1T-hafnium diselenide, 2D sheet, 1-layer-thick film by PBE+D3(BJ) -> calculated band gap E_g 0.51 eV; vs experiment: bulk HfSe2 (P-3m1): band gap 1.13 eV
tetragonal HfSiO₄ (hafnium silicate) (space group P4̄2₁m, No. 113), (100) surface plane, t_film = 4.5 Å by HSE06 hybrid DFT -> calculated band gap E_g 6.76 eV; vs experiment: bulk HfSiO4 (amorphous): band gap 6.0 eV
beta-silicon nitride by PBE0@PBE -> calculated band gap E_g 6.42 eV; vs experiment: Si3N4 (amorphous): band gap 5.0 eV (stoichiometric)
gamma′-TaCo₃(111) slab, t_film = 8.3 Å by LDA (VWN) -> calculated band gap E_g 0.00 eV
rhombohedral InGaAsSb (space group R3m, No. 160) by HSEsol -> calculated band gap E_g 0.41 eV
SnGeSeTe (space group Pm), sheet, 3 layers by rev-vdW-DF2 -> calculated band gap E_g 0.30 eV
monoclinic W₂SSe₃ (space group P2/m, No. 10) by revPBE -> calculated band gap E_g 0.86 eV
tetragonal K₂BrI(110) slab (space group P4/mmm, No. 123), t_film = 8.9 Å by PBE+rVV10L -> calculated band gap E_g 3.16 eV
cubic zinc telluride(110) slab, t_film = 6.6 Å by PBE0@PBE -> calculated band gap E_g 3.15 eV; vs experiment: bulk ZnTe (F-43m): band gap 2.2 eV (approximate)
Na3LiBr4 (space group P-43m) by GW (G0W0@PBE) -> calculated band gap E_g 6.99 eV
alpha-LiAlO2 (space group R-3m), (11-20) surface, 12.7 Å film by PW91 -> calculated band gap E_g 3.58 eV
thortveitite-type indium germanate(110) slab (space group C2/m, No. 12), t_film = 16.0 Å by HSE06@PBE -> calculated band gap E_g 3.17 eV; vs experiment: bulk In2Ge2O7 (C2/m): band gap 4.43 eV
tetragonal PrSbTe (space group P4/nmm, No. 129) by HSE06 hybrid DFT -> calculated band gap E_g 0.00 eV
orthorhombic Bi₂Se₃ (bismuth selenide) (space group Pnma, No. 62) by r2SCAN meta-GGA -> calculated band gap E_g 1.14 eV; vs experiment: Bi2Se3 (tetradymite, R-3m): band gap 0.27 eV (298 K)
trigonal MgSiN₂ (magnesium silicon nitride) (space group P3m1, No. 156) by DFT-LDA -> calculated band gap E_g 1.52 eV; vs experiment: MgSiN2 (Pna21): band gap 5.6 eV (X-ray emission and absorption)
clinopyroxene MgGeO3 (space group C2/c) by HSE06@PBE -> calculated band gap E_g 4.51 eV; vs experiment: MgGeO3 (Pbca): optical gap 5.68 eV (polycrystal, 295 K, diffuse reflectance)